Simulation summary

r²SCAN gives a Bi substitutional on Ge in GeSi2C2Sn [I-4m2, tetragonal] (1/5 substitution) a density of states within about 0.4 eV of the Fermi level of 0.108 states/eV per atom.
GGA-PBEsol predicts that a Lu substitutional on Ta in TaSi4C5 [P3m1, trigonal] (1/4 substitution) has a density of states within about 0.4 eV of the Fermi level of 0.159 states/eV per atom.
GGA-PBE predicts that beta-Sn3N4(0001) surface (3.5 Å thin film) has an ionization potential of 6.05 eV. Measurements on Sn3N4 (Fd-3m) find an ionisation energy of 5.9 eV (film).
r2SCAN+D3(BJ) predicts that Ga2AlSbAs2 [P3m1, trigonal] has a computed band gap of 0.22 eV.
r²SCAN predicts that Al2CuRu(110) surface [P4/mmm, tetragonal] (6.4 Å thin film) has a density of states within about 0.2 eV of the Fermi level of 0.380 states/eV per atom.
GGA-PBEsol gives the (11-20) surface of MgHgZnS3 [P3m1] (7.9 Å film) a surface energy of 0.39 J/m2.
GGA-PBE predicts that PdPtSi(10-10) surface [P-62m, hexagonal] (5.6 Å thin film) has a work function of 4.87 eV.
GGA-PBEsol gives HfPdO3 [R-3, rhombohedral] (remark: doubtful: the cell's symmetry or starting geometry may have kept it from a lower structure) a density of states within about 0.2 eV of the Fermi level of 1.039 states/eV per atom.
GGA-PBE gives a neutral interstitial H atom in TaGaBa2O6 [P4/mmm, tetragonal] (30-atom supercell) a computed widest gap near the Fermi level of 1.920 eV and a computed gap between filled and empty levels of 0.000 eV.
GGA-PBEsol gives Hf substituting for Ta in LaTaO4 [Cmc21] (1 in 4) a lattice constant a of 3.962 Å, a lattice constant b of 14.74 Å, a lattice constant c of 5.622 Å, a mean distance from the doped site to its 6 nearest neighbours of 2.055 Å and a change in volume per atom of 1.328 %.
GGA-PBEsol gives Mn substituting for Ni in PtNiAl3 [P3m1] (1 in 6) a density of states within about 0.4 eV of the Fermi level of 0.335 states/eV per atom, a spin polarisation near the Fermi level of -19.48 %, a net spin moment of the cell of 1.889 μB and a largest spin moment on one atom of 1.854 μB.
PW91 gives GeSc2Te3S [Imm2, orthorhombic] (remark: doubtful: it includes the strain energy of another functional's geometry) an energy of mixing from GeSc2Te4 and GeSc2S4 in the I-4m2 structure of 60.58 meV/atom.
HSEsol gives Si substituting for C in CsY2CAs [P4mm] (1 in 6) a computed widest gap near the Fermi level of 1.110 eV and a computed gap between filled and empty levels of 1.110 eV.
PW91 gives PdAu [Pm-3m] a volume of 16.8 Å³/atom.
LDA gives PdTeSe [P3m1, trigonal] (remark: doubtful: it includes the strain energy of another functional's geometry) a formation energy of -0.35 eV/atom.
LDA gives In2PSb(11-20) surface [P3m1, trigonal] (4.3 Å thin film) a mean distance to the nearest neighbour of 2.539 Å, a distance between the film's outermost nuclei of 3.141 Å and a shortest distance between two atoms of 2.466 Å.
MACE-MPA-0 (machine-learned potential) gives AgW2(010) surface [Fmmm, orthorhombic] (4.4 Å thin film) a surface energy of 1.75 J/m2.
PBE0 predicts that a W substitutional on Mo in wulfenite (MoPbO4) (1/4 substitution) has a computed widest gap near the Fermi level of 4.595 eV and a computed gap between filled and empty levels of 4.595 eV.
r²SCAN predicts that Bi2In2Ni3(110) surface [C2/m, monoclinic] (4.0 Å thin film) (remark: doubtful: it includes the strain energy of another functional's geometry) has a surface energy of 0.76 J/m2.
GGA-PBE gives clinoenstatite-type MgGeO3 a shortest distance between two atoms of 1.742 Å.
GGA-PBE gives AlGa(10-10) surface [R-3m, rhombohedral] (8.4 Å thin film) a mean distance to the nearest neighbour of 2.793 Å, a distance between the film's outermost nuclei of 7.527 Å and a shortest distance between two atoms of 2.757 Å.
PBEsol+D3(BJ) gives AlGa5N6(10-10) surface [P31m, trigonal] (9.5 Å thin film) (remark: doubtful: it includes the strain energy of another functional's geometry) a surface energy of 2.36 J/m2.
GGA-PBEsol gives a neutral O interstitial in FeCaP2O7 [P-1, triclinic] (44-atom supercell) a largest shift of a host atom of 0.734 Å.
vdW-DF-C09 predicts that a neutral N-site vacancy (site 3 of 4) in MoTaN2 [P3m1, trigonal] (32-atom cell, μ_i = μ_i(pure element)) (remark: doubtful: it includes the strain energy of another functional's geometry) has a formation energy of 2.56 eV.
LDA gives the (0001) surface of α-quartz GeO2 [P3221] (7.7 Å film) (remark: doubtful: it includes the strain energy of another functional's geometry) a surface energy of 0.83 J/m2.
revPBE+D3(BJ) predicts that a neutral interstitial H atom in rhombohedral In2O3 (40-atom cell, O-rich growth conditions) (remark: doubtful: it includes the strain energy of another functional's geometry) has a formation energy of 0.69 eV.
GGA-PBE predicts that Ti4MgCaO8 [Amm2, orthorhombic] has a formation energy of -2.87 eV/atom.
RPBE gives a free-standing 2D crystal of ScGeSbTe4 [R3m, rhombohedral] (2-layer slab) (remark: doubtful) an ionization potential of 4.44 eV.
HSE gives AlFe2B2 [Cmmm, orthorhombic] a largest spin moment on one atom of 1.694 μB. Experiment gives it an ordered moment of 1.4 μB (orthorhombic AlFe2B2 type, for Fe, neutron powder diffraction).
SevenNet-l3i5 (machine-learned potential) gives NbTiGeSi3(100) surface [C2, monoclinic] (8.4 Å thin film) a surface energy of 1.70 J/m2.
PW91 gives Cr2PAs(100) surface [Pmn21, orthorhombic] (7.8 Å thin film) (remark: doubtful: it includes the strain energy of another functional's geometry) a surface energy of 1.79 J/m2.
GGA-PBEsol predicts that Sn2Si3Ge5 [C2, monoclinic] has a formation energy of 0.04 eV/atom.